Calculated properties

When BaHgS2 (Pmc21) is measured, a = 4.217, b = 14.409, c = 7.335 Å (296 K, diffraction, on the paper's own axes). According to HSE06+D3, BaHgS2 (Pmc21) has a lattice constant a of 4.158 Å, a b-axis length of 14.212 Å and a unit-cell edge length c of 7.258 Å.
In the lab, Ti4O7 (P-1) shows a = 5.593 Å (X-ray diffraction, on the paper's own axes). According to LAK, tetratitanium heptoxide (P-1) has a lattice constant a of 5.647 Å, a b-axis length of 6.981 Å, a unit-cell edge length c of 7.162 Å, an interaxial angle alpha of 64.14 degrees, a crystallographic angle β of 71.09 degrees and a lattice angle γ of 74.87 degrees.
In the lab, SiC (F-43m) shows a = 4.348 Å (β (sphalerite), 298 K). At the OFR2 level, 3C-SiC (F-43m) shows a lattice constant a of 4.370 Å.
According to optB88-vdW, K3Ta2AsS11 (Cc) has a lattice constant a of 14.397 Å, a b-axis length of 12.441 Å, a unit-cell edge length c of 9.519 Å and a crystallographic angle β of 100.34 degrees.
In experiments on CeSi (Pnma), a = 8.3, b = 3.955, c = 5.952 Å (diffraction, on the paper's own axes). At the HSE06+D3 level, cerium monosilicide (Pnma) shows a lattice constant a of 8.193 Å, a b-axis length of 3.910 Å and a unit-cell edge length c of 5.840 Å.
Measurements on YbVO4 (I41/amd) find a = 7.04, c = 6.23 Å (diffraction). According to PBE0, ytterbium orthovanadate (I41/amd) has a lattice constant a of 7.052 Å and a unit-cell edge length c of 6.224 Å.
When CsSnI3 (Pnma) is measured, a = 10.35, b = 4.763, c = 17.684 Å (300 K, diffraction, on the paper's own axes). At the GGA-PBE level, yellow-phase CsSnI3 (Pnma) shows a lattice constant a of 10.871 Å, a b-axis length of 4.819 Å and a unit-cell edge length c of 18.066 Å.
In the lab, LaTi2Al20 (Fd-3m) shows a = 14.771 Å (298 K, diffraction). At the B3LYP level, LaTi2Al20 (Fd-3m) shows a lattice constant a of 14.846 Å.
As measured, NaMgF3 (Pnma) has a = 5.489, b = 7.669, c = 5.362 Å (300 K, diffraction, on the paper's own axes). At the SCAN level, perovskite sodium magnesium fluoride (Pnma) shows a lattice constant a of 5.450 Å, a b-axis length of 7.565 Å and a unit-cell edge length c of 5.280 Å.
Measurements on PbFeO(BO3) (Pnma) find a = 7.009, b = 5.941, c = 8.334 Å (293 K, diffraction, on the paper's own axes). At the rev-vdW-DF2 level, PbFeO(BO3) (Pnma) shows a lattice constant a of 6.592 Å, a b-axis length of 5.936 Å and a unit-cell edge length c of 8.792 Å.
At the B3LYP level, barium orthotitanate (P21/c) shows a lattice constant a of 6.251 Å, a b-axis length of 7.756 Å, a unit-cell edge length c of 12.014 Å and a crystallographic angle β of 117.49 degrees.
Experimentally, BiTaO4 (Pnna) has a = 5.638, b = 11.773, c = 4.961 Å (diffraction, on the paper's own axes). According to PBE0, bismuth tantalate (Pnna) has a lattice constant a of 5.658 Å, a b-axis length of 11.808 Å and a unit-cell edge length c of 4.987 Å.